Crystal; Symmetry; Case; lab value; Theory; Remark; Result
CdGeS2; I4/mcm; under biaxial strain of +2.4% in the (001) plane; -; rev-vdW-DF2; -; "density of states at the Fermi energy 0.358 states/eV per atom; E_strained − E_unstrained 1.804 meV per atom; ⟨σ∥⟩ (tension positive) 0.527 GPa"
rock-salt HfN; Fm-3m; at 2 GPa; "HfN (NaCl type, Fm-3m) at ambient pressure: a = 4.5 Å; HfN (fcc, Fm-3m) at ambient pressure: density = 13.84 g/cm³ (theoretical density)"; PBEsol; -; "length of lattice vector a 4.487 Å; ρ 14.15 g/cm³; mean nearest-neighbour (NN) spacing 2.243 Å; minimum distance from Hf to its nearest neighbors 2.243 Å; maximum first-shell Hf–neighbour separation r_max 2.243 Å; ΔV/V0 -0.676 %"
CrSe2; P-3m1; -1.5% biaxial strain in the (0001) plane; -; rev-vdW-DF2; -; magnetic moment 0.72 Bohr magnetons per atom
In6AlAs5Sb2; Cm; +0.5% uniaxial strain along [010]; -; PBEsol; -; volume per atom 29.2 A^3/atom
Hf3SnO8; P-4m2; -; -; r2SCAN; -; computed direct gap Eg,dir 2.979 eV
WMoO6; P4/mmm; -; -; r2SCAN; -; computed electronic band gap 0.17 eV
Mo2S3Se; -; sheet, +1.2% biaxial strain in its plane; -; HSE06@PBE; doubtful; ionization potential (IP) 6.07 eV
Sr2RuNbO6; P4/mmm; under uniaxial strain of +1% in the [001] direction; -; PBEsol; -; magnetic moment 0.08 Bohr magnetons per atom
HfSTe; -; two-dimensional structure, in-plane strain: +0.75%, biaxial; -; PET-MAD-S 1.6+D3(BJ) (machine-learned potential); -; lowest zone-center optical phonon frequency (negative if imaginary) 68.90 1/cm
HfNbCrN3; P3m1; under uniaxial strain of +1% in the [0001] direction; -; SevenNet-l3i5 (machine-learned potential); -; volume per atom 10.5 A^3/atom
Li2HfO3; C2/m; -; -; LDA; without LO-TO splitting; highest optical phonon frequency at Γ 668 1/cm
ScInGa2O6; R3; under biaxial strain of +2% in the (0001) plane; -; MACE-MPA-0+D3(BJ) (machine-learned potential); -; "E_strained − E_unstrained 9.745 meV per atom; ⟨σ∥⟩ (tension positive) 6.963 GPa"
BaSrTi2O6; P4/mmm; under uniaxial strain of +2.4% in the [100] direction; Ba0.5Sr0.5TiO3 (alloy, Pm-3m): optical gap = 3.05 eV (film, spin-coated at 5500 rpm on Si(100), annealed 850 C, reflectance Tauc plot); GW (G0W0 from PBE); -; computed electronic band gap 3.04 eV
ZrTaW4N6; P3m1; under biaxial strain of +1% in the (0001) plane; -; MACE-MPA-0 (machine-learned potential); -; "E_strained − E_unstrained 1.688 meV per atom; ⟨σ∥⟩ (tension positive) 2.593 GPa"
VNbO2Se2; Cmmm; -; -; BLYP; -; "density of states N(E) averaged over approximately EF ± 0.4 eV 0.598 states/eV per atom; maximum atom-resolved spin moment 1.052 Bohr magnetons"
Cd4Si3GeN8; P1; keeping the Zn4Si3GeN8 lattice; -; PBE0@PBE; -; computed electronic band gap 4.22 eV
LuIn3; Pm-3m; -; band gap = 0 eV (a metal, no gap); r2SCAN+SOC; -; computed electronic band gap 0.00 eV
HfV; R-3m; -; -; PBEsol; -; "ρ 10.91 g/cm³; mean nearest-neighbour (NN) spacing 2.868 Å; length of lattice vector a 2.958 Å; c lattice constant 13.82 Å; average Hf-site bond length (12 nearest neighbors) 2.913 Å"
K6MnO4; P6_3mc; opposite spins on successive (0001) layers; -; r2SCAN; -; "maximum atom-resolved spin moment 3.865 Bohr magnetons; ΔE vs. FM start -4.34 meV per Mn atom"
HfOS; F-43m; -; -; HSE06; -; computed direct gap Eg,dir 2.295 eV
RhP4; Immm; keeping the CoP4 lattice; -; PBE+D3(BJ); -; "mean nearest-neighbour (NN) spacing 2.317 Å; average Rh-site bond length (8 nearest neighbors) 2.453 Å"
HfZrO4; P-4m2; under uniaxial strain of -1% in the [001] direction; -; PBE; -; volume per atom 11.3 A^3/atom
SiO2; Fd-3m; -; volume = 15.04 Å³/atom (diffraction); PBEsol; -; volume per atom 17.1 A^3/atom
InGaO3; Cm; -1.5% uniaxial strain along [010]; unstrained InGaO3 (P63/mmc): volume = 11.42 Å³/atom (diffraction); PET-OMAD-S (machine-learned potential); -; volume per atom 11.9 A^3/atom
AlGa3B4N4P4; P-6m2; +3% (0001) biaxial strain, out-of-plane dimension fixed; -; optB88-vdW; -; CBM effective mass 0.12 m_e
Ba2BiNbO6; Amm2; -; -; PBEsol; doubtful; directionally averaged hole effective mass (harmonic mean) 0.310 m_e
InGa3O6; R-3; R-3 order with 50% unlike pairs; -; rSCAN; doubtful: it includes the strain energy of another functional's geometry; E − E(R3 ordering) 10.11 meV per atom
ZnSe; R3m; under biaxial strain of +0.5% in the (0001) plane; unstrained ZnSe (phase not stated): hole mass = 0.6 m_e (300 K, zincblende and wurtzite not distinguished); PBEsol; -; "directionally averaged hole effective mass (harmonic mean) 0.230 m_e; E_strained − E_unstrained 0.362 meV per atom; ⟨σ∥⟩ (tension positive) 0.648 GPa"
SnZrO3; R3m; under biaxial strain of -0.5% in the (0001) plane; -; r2SCAN; without LO-TO splitting; highest optical phonon frequency at Γ 597 1/cm
GeS; -; sheet, -2.4% biaxial strain in its plane; -; LDA; -; computed electronic band gap 1.47 eV
Li4PCl; R-3m; -; -; PBE; -; formation energy -0.99 eV per atom
PtAg4; Im-3m; keeping the PtHg4 lattice; -; r2SCAN; -; "mean nearest-neighbour (NN) spacing 2.729 Å; average Ag-site bond length (2 nearest neighbors) 2.729 Å"